{"compound": "AgAlS2", "space_group": "P3m1", "experimental value": "AgAlS2 (chalcopyrite, I-42d): band gap 3.13 eV", "method": "SCAN+rVV10", "computed smallest direct gap [eV]": 2.397}
{"compound": "ordered In₀.₄Al₀.₆N", "space_group": "R3m", "method": "evGW@r²SCAN", "computed smallest direct gap [eV]": 2.353}
{"compound": "Cd₂MgS₂Te", "space_group": "I4̄m2", "method": "DFT-HSE06", "computed smallest direct gap [eV]": 1.834}
{"compound": "Ga₄P₂AsSb", "space_group": "I4̄2m", "method": "revM11", "computed smallest direct gap [eV]": 5.362}
{"compound": "ordered In₀.₈Ga₀.₂N", "space_group": "I4̄", "experimental value": "In0.8Ga0.2N (alloy, P63mc): band gap 0.98 eV (film, 10 K, photoluminescence)", "method": "r²SCAN+SOC", "computed smallest direct gap [eV]": 0.194}
{"compound": "PtSe2I6", "space_group": "P-1", "method": "HSE06+D3(BJ)", "computed smallest direct gap [eV]": 1.209}
{"compound": "ScNaS₂", "space_group": "R3̄m", "method": "DFT-HSE06", "computed smallest direct gap [eV]": 2.294}
{"compound": "RbLaO₂", "space_group": "R3m", "method": "DFT-r2SCAN", "computed smallest direct gap [eV]": 4.300}
{"compound": "SrClBr", "space_group": "R3̄m", "system": "on the lattice of BaClBr", "method": "DFT-HSE06", "computed smallest direct gap [eV]": 5.643}
{"compound": "GaAl3N4", "space_group": "C2/m", "system": "-1% biaxial strain in the (001) plane", "experimental value": "Al0.75Ga0.25N (alloy, wurtzite, P63mc): band gap 5.25 eV (film, 300 K, deep-UV photoluminescence)", "method": "M08-SO", "computed smallest direct gap [eV]": 8.489}
{"compound": "NaRhSe₂", "space_group": "R3̄m", "method": "MN15", "computed smallest direct gap [eV]": 3.308}
{"compound": "tolovkite (IrSbS)", "method": "DD-r²SCANH", "computed smallest direct gap [eV]": 2.257}
{"compound": "CdZn₂S₃", "space_group": "Cc", "method": "DFT-HSE06", "computed smallest direct gap [eV]": 2.775}
{"compound": "CdBiO₂Cl", "space_group": "P2₁/m", "method": "DFT-PBEsol", "computed smallest direct gap [eV]": 3.134}
{"compound": "Ga3AlPAs3", "space_group": "Amm2", "method": "DD-r²SCANH", "computed smallest direct gap [eV]": 1.887}
{"compound": "CsKLuInCl₆", "space_group": "R3", "system": "on the lattice of CsKScInCl6", "method": "DFT (LDA)", "computed smallest direct gap [eV]": 3.212}